Crystal, Symmetry, Case, Theory, Remark, Result, experiment
Ir2Ni2Ge3Si, "Pm, No. 6", -, rSCAN, -, mean density of states in a window of roughly ±0.2 eV centred on E_F 0.234 states/eV per atom, -
Ni3Sb4, "C2/m, No. 12", -, GGA-PBEsol, -, calculated band gap E_g 0.00 eV, -
MgV2O2F8, C2/m, -1% biaxial strain in the (001) plane, CAM-B3LYP, -, calculated E_g^dir 8.860 eV, -
C14H10N4O4, P-1, -2.4% uniaxial strain along [100], HSE06+D3(BJ), -, calculated band gap E_g 4.20 eV, -
VRe, P21/m, -, GGA-PBEsol, -, heat of formation -0.27 eV atom⁻¹, -
In3AlAs4, Pm, P1 order with 42% unlike pairs, SCAN, doubtful: it includes the strain energy of another functional's geometry, E − E(Cm ordering) -3.141 meV atom⁻¹, -
Nb3Au, "Pm-3n, No. 223", -0.75% uniaxial strain along [001], GGA-PBEsol, -, calculated band gap E_g 0.00 eV, "unstrained Nb3Au (Pm-3n): band gap = 0 eV (a metal, no gap)"
Ta2Re, "I4/mmm, No. 139", -, GGA-PBEsol, -, Debye temperature from elastic constants 349.4 K, -
La4MgIn3, R-3m, -, DFT-LDA, -, mean density of states in a window of roughly ±0.2 eV centred on E_F 0.890 states/eV per atom, -
Ir8Li3HgGe4, "I4/mmm, No. 139", -, r²SCAN, -, volume per atom 13.9 Å^3/atom, -
SrZrIrAl, "F-43m, No. 216", -, MACE-MPA-0 (machine-learned potential), -, volume per atom 19.4 Å^3/atom, -
Mg6TiO8, Fm-3m, "+2% uniaxial strain along [001], other dimensions held", r²SCAN, doubtful, electron band mass 3.15 m0, -
VPtPdCu, "F-43m, No. 216", -, HSE, doubtful: it includes the strain energy of another functional's geometry, heat of formation -0.29 eV atom⁻¹, -
YPd2Zn, "Pmma, No. 51", -, r²SCAN, -, heat of formation -0.71 eV atom⁻¹, -
ordered Sr0.5Ca0.5O2, "C2, No. 5", -, r²SCAN, -, unit-cell edge length a 7.021 Å; b-axis lattice constant 3.741 Å; c 7.241 Å; calculated density 3.802 g/cm^3; mean NN distance 1.819 Å; lattice angle β of the conventional cell 118.3 deg, -
Sc2Cu2Al2InSn, "Cmmm, No. 65", -, GGA-PBEsol, -, heat of formation -0.35 eV atom⁻¹, -
Hf4C3O, R-3m, -, TM, doubtful: it includes the strain energy of another functional's geometry, heat of formation -1.50 eV atom⁻¹, -
BaMnSb2O8, C2/m, spins 120° spiral, GGA-PBEsol, -, total magnetic moment per atom 0.00 μ_B/atom, -
Co6Sn5Al, "Cmmm, No. 65", no spin, r2SCAN+rVV10, -, mean density of states in a window of roughly ±0.4 eV centred on E_F 0.904 states/eV per atom, -
BaPtHgGa2, "I-4m2, No. 119", -, vdW-DF2, doubtful: it relaxed to a cell whose proportions differ from the given one's by over 8%, heat of formation -0.49 eV atom⁻¹, -
Cs2CdSi, Cmcm, on the lattice of Cs2ZnSi, r²SCAN, -, hole eff. mass (directional harmonic avg.) 0.428 m0, -
Ti6AlSnC2, Fm-3m, -, optB88-vdW, doubtful: it includes the strain energy of another functional's geometry, heat of formation -0.62 eV atom⁻¹, -
CaC2-II, C2/c, -, GGA-PBEsol, -, static dielectric constant ε_0 9.2, -
MgAu4In2, "I4/mmm, No. 139", -, r²SCAN, -, volume per atom 20.4 Å^3/atom, -
Mn4P3, "C2/m, No. 12", -, GGA-PBEsol, "doubtful: the run may have ended in a false, metastable or unconverged electronic or spin state", mean density of states in a window of roughly ±0.4 eV centred on E_F 0.925 states/eV per atom; DOS spin polarization near E_F -3.99 %; maximum local spin moment 1.952 μ_B, -
B2Cl3I3, P-6, at 1.5 GPa, HSE06+D3, -, unit-cell edge length a 6.663 Å; c 6.492 Å; calculated density 3.384 g/cm^3; mean NN distance 1.915 Å; shortest Cl–X distance (X in the first shell) 1.733 Å; largest Cl–ligand distance in the first coordination shell 1.733 Å, -
anosovite-type Ta3N5, -, +2.25% shear strain between [001] and [010], GGA-PBEsol, -, calculated E_g^dir 1.410 eV, -
Co3Pt2Ni, "P3m1, No. 156", on the lattice of Ru3Pt2Ni, OFR2, -, total magnetic moment per atom 1.17 μ_B/atom, -
RuIr, "P-3m1, No. 164", -, vdW-DF, "doubtful: the average over energy may be far from the value at the Fermi level itself, and can even change the other way", mean density of states in a window of roughly ±0.2 eV centred on E_F 0.987 states/eV per atom, -
Ru2AgCu5, "P3m1, No. 156", -, HSE, "doubtful: the average over energy may be far from the value at the Fermi level itself, and can even change the other way", mean density of states in a window of roughly ±0.2 eV centred on E_F 0.415 states/eV per atom, -
C7H7ClN2S, "P-1, No. 2", at 2 GPa, r2SCAN+D3(BJ), doubtful, electron band mass 3.63 m0, -
CO2, "Pbcn, No. 60", "-2.25% biaxial strain in the (100) plane, other dimensions held", HSE06+D3, without LO-TO splitting, maximum zone-center phonon frequency (no LO-TO splitting) 2468 cm⁻¹, "CO2 (alpha-CO2 (cubic), Pa-3): highest zone-centre phonon = 2344 cm⁻¹ (film, 65 K, infrared transmission spectroscopy)"